SiO2 (space group P1), aluminum on the silicon site (site 1 of 4), 1 in 8; HSE06@PBE; theoretical widest band gap in the vicinity of the Fermi level 6.397 eV; theoretical gap between the highest occupied and lowest unoccupied levels 0.798 eV; total spin moment m_s of the cell 1 μ_B; maximum local spin moment 0.167 μ_B [experiment: undoped SiO2 (phase not stated): band gap 9.0 eV (indirect)]
In2YAlN4 (space group P3m1), under +1.5% of biaxial strain in the (0001) plane (on the ordered crystal's own axes); DFT (PBE); theoretical widest band gap in the vicinity of the Fermi level 0.726 eV; theoretical gap between the highest occupied and lowest unoccupied levels 0.726 eV
ScAlO3 perovskite (space group Pnma), As substituting for O (site 1 of 2), 4.17% As; DFT (PBE); theoretical widest band gap in the vicinity of the Fermi level 2.192 eV; theoretical gap between the highest occupied and lowest unoccupied levels 0.494 eV
GaAl3N4 (space group P3m1), neutral Al vacancy (site 3 of 3), 32-atom cell; HSE06 hybrid DFT; theoretical widest band gap in the vicinity of the Fermi level 1.711 eV; theoretical gap between the highest occupied and lowest unoccupied levels 0.885 eV; total spin moment m_s of the cell 3 μ_B; maximum local spin moment 0.506 μ_B [experiment: Al0.75Ga0.25N (alloy, wurtzite, P63mc): band gap 5.25 eV (film, 300 K, deep-UV photoluminescence)]
InGa3Se4 (space group P3m1), under -1% of biaxial strain in the (0001) plane; DFT-LDA; theoretical widest band gap in the vicinity of the Fermi level 0.548 eV; theoretical gap between the highest occupied and lowest unoccupied levels 0.548 eV
Y4As2S3 (space group P-6m2); HSE03 (remark: doubtful: the k-points may have missed a band edge, or a crossing of bands); theoretical widest band gap in the vicinity of the Fermi level 0.456 eV; theoretical gap between the highest occupied and lowest unoccupied levels 0.456 eV
GaSc2N3 (space group P-3m1), tin on the gallium site, 1 in 4; DFT (PBE); theoretical widest band gap in the vicinity of the Fermi level 0.850 eV; theoretical gap between the highest occupied and lowest unoccupied levels 0.000 eV
ordered Sr0.5Ca0.5TiO3 (space group Cmcm); HSE06 hybrid DFT; theoretical widest band gap in the vicinity of the Fermi level 3.561 eV; theoretical gap between the highest occupied and lowest unoccupied levels 3.561 eV
ordered YSc1.5In0.5N3 (space group Pm), neutral vacant nitrogen site (site 6 of 6), 36-atom cell; HSEsol; theoretical widest band gap in the vicinity of the Fermi level 1.142 eV; theoretical gap between the highest occupied and lowest unoccupied levels 0.306 eV; total spin moment m_s of the cell 1 μ_B; maximum local spin moment 0.065 μ_B
α-TeO2 (space group P41212), neutral O vacancy, 24-atom cell; HSE06 hybrid DFT; theoretical widest band gap in the vicinity of the Fermi level 2.413 eV; theoretical gap between the highest occupied and lowest unoccupied levels 2.413 eV [experiment: undoped TeO2 (α, P41212): optical gap 3.75 eV]
InAl2P3 (space group P3m1); r2SCAN+D3(BJ); theoretical widest band gap in the vicinity of the Fermi level 1.620 eV; theoretical gap between the highest occupied and lowest unoccupied levels 1.620 eV
MgZn5Te6 (space group P1); HSE06@PBE; theoretical widest band gap in the vicinity of the Fermi level 2.215 eV; theoretical gap between the highest occupied and lowest unoccupied levels 2.215 eV
ordered W0.25Mo0.75SSe (space group Cm); optB88-vdW; theoretical widest band gap in the vicinity of the Fermi level 0.795 eV; theoretical gap between the highest occupied and lowest unoccupied levels 0.795 eV
LiAgCl2 (space group R-3m), neutral Ag vacancy, 28-atom cell; PW91; theoretical widest band gap in the vicinity of the Fermi level 3.251 eV; theoretical gap between the highest occupied and lowest unoccupied levels 0.000 eV
ordered Si0.5Sn0.5 (space group R-3m); DFT-LDA; theoretical widest band gap in the vicinity of the Fermi level 0.251 eV; theoretical gap between the highest occupied and lowest unoccupied levels 0.251 eV
Ge2SiN4 (space group Cc); B3LYP; theoretical widest band gap in the vicinity of the Fermi level 4.581 eV; theoretical gap between the highest occupied and lowest unoccupied levels 4.581 eV
Ga2AlAs3 (space group P1); DFT-LDA; theoretical widest band gap in the vicinity of the Fermi level 0.535 eV; theoretical gap between the highest occupied and lowest unoccupied levels 0.535 eV
HfS2 (space group I-42d), aluminum on the hafnium site, 25% Al; SCAN; theoretical widest band gap in the vicinity of the Fermi level 1.678 eV; theoretical gap between the highest occupied and lowest unoccupied levels 0.989 eV [experiment: undoped HfS2 (CdI2-type layered hexagonal, P-3m1): band gap 2.01 eV (single crystal, 300 K, optical absorption)]
AlP (space group I-4m2), germanium on the phosphorus site, under -0.8% of biaxial strain in the (001) plane, 1 in 27; DFT (PBE) (remark: doubtful: the moment doesn't fit the electron count, so bands are partly filled on this k-mesh); theoretical widest band gap in the vicinity of the Fermi level 1.082 eV; theoretical gap between the highest occupied and lowest unoccupied levels 0.000 eV [experiment: undoped AlP (F-43m): band gap 2.45 eV (300 K, indirect)]
tetragonal CsPb2Br5, rubidium on the cesium site, 1 in 4; HSE06 hybrid DFT; theoretical widest band gap in the vicinity of the Fermi level 4.012 eV; theoretical gap between the highest occupied and lowest unoccupied levels 4.012 eV [experiment: undoped CsPb2Br5 (tetragonal layered, I4/mcm): optical gap 3.54 eV (powder, solid-state electronic absorption)]
ordered In0.5Ga0.5S (space group P6_3mc), under +1.5% of biaxial strain in the (0001) plane; r2SCAN+D4; theoretical widest band gap in the vicinity of the Fermi level 1.138 eV; theoretical gap between the highest occupied and lowest unoccupied levels 1.138 eV
MgO (space group Fm-3m); r2SCAN0; theoretical widest band gap in the vicinity of the Fermi level 7.819 eV; theoretical gap between the highest occupied and lowest unoccupied levels 7.819 eV [experiment: band gap 7.8 eV (direct)]
rosiaite-type SrSb2O6; PBE0@PBE; theoretical widest band gap in the vicinity of the Fermi level 5.482 eV; theoretical gap between the highest occupied and lowest unoccupied levels 5.482 eV [experiment: band gap 5.0 eV (powder, optical)]
ordered In0.75Ga0.25Se (space group P3m1), sulfur on the selenium site (site 4 of 4), 1 in 16; HSE06@PBE; theoretical widest band gap in the vicinity of the Fermi level 1.025 eV; theoretical gap between the highest occupied and lowest unoccupied levels 1.025 eV